We ran rVV10 on lead phosphide (PbP) (space group C2/m, No. 12) and found that its enthalpy of formation is 0.10 eV atom⁻¹. When hcp tantalum (space group P6_3/mmc, No. 194) is calculated with MS2, the electronic density of states near the Fermi level (within about 0.2 eV) is 1.237 states/eV per atom and the avg. Fermi velocity v_F is 4.839 10⁵ m/s. We ran LDA on ordered AlAs0.5Sb0.5 (space group P3m1, No. 156) (uniaxially strained by +1% along [1-100]) and found that its volume per atom is 25.7 A^3/atom. When vanadium chromium selenide (VCrSe2) (space group C2/m, No. 12) (biaxially strained by -1% in the (001) plane) is calculated with SevenNet-l3i5 (machine-learned potential) (remark: doubtful), the energy relative to the unstrained structure is 1.577 meV atom⁻¹ and the average in-plane stress (σ_xx + σ_yy)/2 (tensile > 0) is -1.365 GPa. We ran mBJ on indium gallium aluminum nitride (InGa2Al3N6) (space group P3m1, No. 156) and found that its effective mass of electrons is 0.38 m_e. When AgH2LiO2 (space group Pma2, No. 28) (under 6 GPa pressure) is calculated with PBE, the hole eff. mass (directional harmonic avg.) is 1.418 m_e. We ran PBEsol on hafnium vanadium titanium nitride (HfVTiN3) (space group P-3m1, No. 164) (P-3m1-type order, 33% pairs of dissimilar atoms) and found that its calculated density is 9.082 g/cm3, its mean nearest-neighbour distance is 2.117 Å, its lattice constant a is 3.037 Å and its unit-cell parameter c is 14.62 Å. When cesium manganese iron oxide (Cs5Mn2FeO6) (space group I-42d, No. 122) is calculated with PBE+U, the highest spin magnetic moment among all atomic sites is 4.400 μB. We ran PBE on rock-salt scandium arsenide (biaxially strained by -2% in the (001) plane) and found that its electronic density of states near the Fermi level (within about 0.2 eV) is 0.135 states/eV per atom, its energy relative to the unstrained structure is 12.03 meV atom⁻¹ and its average in-plane stress (σ_xx + σ_yy)/2 (tensile > 0) is -4.834 GPa. We ran SevenNet-0+D3(BJ) (machine-learned potential) on a nanosheet of lead(II) oxide (PbO) (uniaxial Δa/a_0 = +2% at fixed transverse dimensions, with a the shortest lattice vector) and found that its lowest Γ-point phonon frequency excluding acoustic modes (imaginary reported as negative) is -68.61 cm^-1. We ran r2SCAN on cerium hexaboride (CeB6) (space group Pm-3m, No. 221) and found that its lowest Γ-point phonon frequency excluding acoustic modes (imaginary reported as negative) is 183.0 cm^-1. When AlO6Sb2Ti (space group I4/m, No. 87) (under 12 GPa pressure) is calculated with PBE, the calculated band gap E_g is 0.00 eV. When intermetallic MnFe2Ni (space group C2/m, No. 12) (biaxially strained by -1% in the (001) plane) is calculated with PBEsol (remark: doubtful), the volume per atom is 10.2 A^3/atom. When aluminum indium gallium oxide (AlIn2GaO6) (space group R3, No. 146) (cell parameters taken from ScIn2GaO6) is calculated with PBEsol, the mean nearest-neighbour distance is 2.023 Å and the mean distance d_avg of the 6 nearest atoms from the Al site is 1.995 Å. When gadolinium cobalt silver boride (GdCoAgB2) (space group I-4m2, No. 119) (under 16 GPa pressure) is calculated with PBEsol, the volume per atom is 11.5 A^3/atom. We ran revPBE+D3(BJ) on ordered InP0.5As0.5 (space group P3m1, No. 156) (remark: doubtful: the gap is so narrow that the bands may be crossed or inverted) and found that its calculated band gap E_g is 0.14 eV. We ran PBEsol on AgH2NaO2 (space group Pma2, No. 28) and found that its Voigt–Reuss–Hill shear modulus is 13.94 GPa, its Hill-averaged Young's modulus is 36.86 GPa, its VRH Poisson's ratio is 0.322, its longitudinal acoustic velocity (polycrystalline average) is 3.441 km/s and its shear sound speed (polycrystalline) is 1.763 km/s. When intermetallic RuNi (space group P4/mmm, No. 123) (applied [001]–[100] shear of +4.5%) is calculated with PET-OMAD-S (machine-learned potential), the lowest Γ-point phonon frequency excluding acoustic modes (imaginary reported as negative) is 178.5 cm^-1. When ordered K0.75Na0.25Pb2 (space group P3m1, No. 156) is calculated with PET-OMat-S (machine-learned potential), the volume per atom is 35.8 A^3/atom. When MoSTe3W (space group P3m1, No. 156) is calculated with rev-vdW-DF2, the calculated density is 8.257 g/cm3, the mean nearest-neighbour distance is 2.634 Å, the lattice constant a is 3.436 Å, the unit-cell parameter c is 13.67 Å and the mean distance d_avg of the 3 nearest atoms from the W site is 2.461 Å. When CrFe2 (space group Fmmm) (-0.5% biaxial strain in the (001) plane) is calculated with SevenNet-l3i5 (machine-learned potential), the volume per atom is 11.1 A^3/atom. When CoCu (space group Cm) is calculated with EAM (force field), the Voigt–Reuss–Hill shear modulus is 60.16 GPa, the Hill-averaged Young's modulus is 157.2 GPa, the VRH Poisson's ratio is 0.306, the longitudinal acoustic velocity (polycrystalline average) is 4.931 km/s, the shear sound speed (polycrystalline) is 2.605 km/s and the Debye temperature derived from elastic moduli is 384.4 K. When Ga8S3Se3Te2 (space group P3m1, No. 156) is calculated with r2SCAN+rVV10 (remark: doubtful), the effective mass of electrons is 0.18 m_e. We ran r2SCAN on yttrium aluminum silicide (Y2AlSi2) (space group Immm, No. 71) (biaxially strained by -0.75% in the (001) plane) and found that its lattice constant a is 4.045 Å, its b lattice parameter is 5.665 Å, its unit-cell parameter c is 8.787 Å, its calculated density is 4.305 g/cm3, its mean nearest-neighbour distance is 2.672 Å and its minimum distance from Si to its nearest neighbors is 2.389 Å. As measured, Y2AlSi2 (Immm) has a = 4.05, b = 5.748, c = 8.663 Å (single crystal, single-crystal X-ray diffraction, on the paper's own axes). When intermetallic Pt3Au2CuSn6 (space group P-3m1, No. 164) is calculated with PBE, the electronic density of states near the Fermi level (within about 0.4 eV) is 0.435 states/eV per atom. We ran PBE on a nanosheet of manganese bismuth telluride (MnBi2Te4) (biaxial strain ε_∥ = +1.5%) and found that its magnetic moment is 0.71 Bohr magnetons per atom. We ran PBEsol on yttrium gallium aluminum oxide (YGa2AlO6) (space group R3, No. 146) and found that its calculated density is 5.587 g/cm3, its mean nearest-neighbour distance is 1.953 Å, its lattice constant a is 5.136 Å, its unit-cell parameter c is 13.71 Å and its mean distance d_avg of the 6 nearest atoms from the Y site is 2.265 Å. When iron palladium (FePd) (space group R-3m, No. 166) (spin-polarized, FM) is calculated with r2SCAN (remark: doubtful: it includes the strain energy of another functional's geometry), the enthalpy of formation is -0.02 eV atom⁻¹. When a sheet of MnPS3 (-0.75% biaxial strain in its plane) is calculated with PBE, the mean nearest-neighbour distance is 2.161 Å, the vertical distance between the top and bottom atoms is 3.267 Å, the minimum distance from S to its nearest neighbors is 2.049 Å and the d_max from S to its first coordination shell is 2.049 Å. We ran HSE06 on tetragonal barium titanate (space group P4mm, No. 99) (biaxially strained by +2% in the (001) plane) and found that its calculated band gap E_g is 3.23 eV. In the lab, BaTiO3 (P4mm) shows a band gap of 3.3 eV (n-type). We ran LDA on bismuth telluride (Bi2Te3) (space group R-3m, No. 166) (biaxially strained by +0.8% in the (0001) plane) and found that its energy relative to the unstrained structure is 0.905 meV atom⁻¹ and its average in-plane stress (σ_xx + σ_yy)/2 (tensile > 0) is 0.541 GPa. When HfO8SiTiZr (space group I-4m2, No. 119) (biaxially strained by +0.8% in the (001) plane) is calculated with PBE, the lattice constant a is 6.798 Å, the unit-cell parameter c is 6.182 Å, the calculated density is 5.507 g/cm3, the mean nearest-neighbour distance is 1.799 Å, the minimum distance from Ti to its nearest neighbors is 1.804 Å and the d_max from Ti to its first coordination shell is 1.804 Å.